Calculated properties

formula & symmetry & case & method & remark & result & observed \\
\hline
ordered AlP$_{0.5}$Sb$_{0.5}$ & #160 & under 4 GPa pressure & DFT (PBEsol) & without LO-TO splitting & ω$_{max}$(Γ) 442 cm⁻¹ & - \\
ordered CdS$_{0.75}$Te$_{0.25}$ & #156 & - & DFT (PBEsol) & without LO-TO splitting & ω$_{max}$(Γ) 290 cm⁻¹ & - \\
CoNiGe$_2$ & #25 & - & DFT (PBE) & - & atomic volume 13.1 Å³ per atom & - \\
Zn$_4$InGaO$_7$ & #194 & - & DFT (PBE) & - & lattice parameter a 3.325 Å; lattice constant c 33.30 Å; ρ$_{calc}$ 5.814 g cm⁻³; avg. NN distance r$_{NN}$ 1.997 Å & a = 3.285, c = 32.906 Å (single crystal, single-crystal XRD) \\